Calculated properties

At the PBEsol level, In2AlBAs4 (Amm2) shows a volume per atom of 22.7 Å³ per atom. At the r2SCAN level, Mg2SiTeSe3 (Cm, monoclinic) shows a volume per atom of 28.9 Å³ per atom. At the PBEsol level, Ti2PdB2 (Cmmm, orthorhombic) shows a volume per atom of 11.1 Å³ per atom. According to LDA, AlNbO4 (Pnc2) (+2.4% uniaxial strain along [100]) has a volume per atom of 9.9 Å³ per atom. According to TM, Zr3Ti6CN2 (C2/m) (+0.8% biaxial strain in the (001) plane) has a volume per atom of 15.4 Å³ per atom. At the HSE06 level, Nb2Si (I4/mcm) shows a volume per atom of 16.1 Å³ per atom. At the r2SCAN level, Mg4Bi2AsPO12 (Amm2, orthorhombic) (at 1.5 GPa) shows a volume per atom of 12.5 Å³ per atom. At the HSE06 level, Ta7Mo (Cmmm, orthorhombic) shows a volume per atom of 17.7 Å³ per atom. At the r²SCAN+D3(BJ)-ATM+SOC level, YAlCl6 (C2, monoclinic) shows a volume per atom of 26.3 Å³ per atom. At the r²SCAN+SOC level, Ti2MoAlN2 (Imm2, orthorhombic) (at 4 GPa) shows a volume per atom of 11.8 Å³ per atom. According to AM05, TaPt2 (Cmcm) has a volume per atom of 15.7 Å³ per atom. Experiment gives it a volume of 15.90 Å³/atom (diffraction). According to r²SCAN+rVV10, Pt4Si3Ge (Pm) (-2% uniaxial strain along [001]) has a volume per atom of 15.2 Å³ per atom. According to PBEsol, GeSi5 (P3m1) (-0.75% biaxial strain in the (0001) plane) has a volume per atom of 20.2 Å³ per atom. At the AM05 level, Nb3CrC4 (Pm-3m, cubic) (+1% biaxial strain in the (001) plane) shows a volume per atom of 10.8 Å³ per atom. According to HSE06, ZrZnAl2 (P4/mmm) (at 1.5 GPa) has a volume per atom of 16.6 Å³ per atom. According to mBEEF, ordered TiTa0.5Nb0.5N2 (I4/mmm, tetragonal) has a volume per atom of 10.0 Å³ per atom. At the PBEsol level, Mn3ZnC (Pm-3m, cubic) (+2.4% biaxial strain in the (110) plane) shows a volume per atom of 11.2 Å³ per atom. According to SevenNet-l3i5 (machine-learned potential), AgMn2TlTe4 (I-42m, tetragonal) has a volume per atom of 33.8 Å³ per atom. According to PBEsol, Mo2Cr3Fe (R-3m) (-1.5% uniaxial strain along [11-20]) has a volume per atom of 12.3 Å³ per atom. At the PBEsol level, rock-salt ZrN shows a volume per atom of 11.8 Å³ per atom. Experiment gives ZrN (Fm-3m) a volume of 11.99 Å³/atom (diffraction). At the PBEsol level, Au4InSn3 (Pmm2, orthorhombic) shows a volume per atom of 22.3 Å³ per atom. According to r²SCAN+D3(BJ)-ATM, BaBi2O4 (C2/m) (at 6 GPa) has a volume per atom of 16.8 Å³ per atom. According to HSE06, In4BSb5 (Imm2) (+1% biaxial strain in the (001) plane) has a volume per atom of 31.3 Å³ per atom. According to HSE06, Ga2O3 (Pbcn, orthorhombic) (+2% uniaxial strain along [001]) has a volume per atom of 9.4 Å³ per atom. In the lab, unstrained Ga2O3 (C2/m) shows a volume of 10.44 Å³/atom (273 K, diffraction).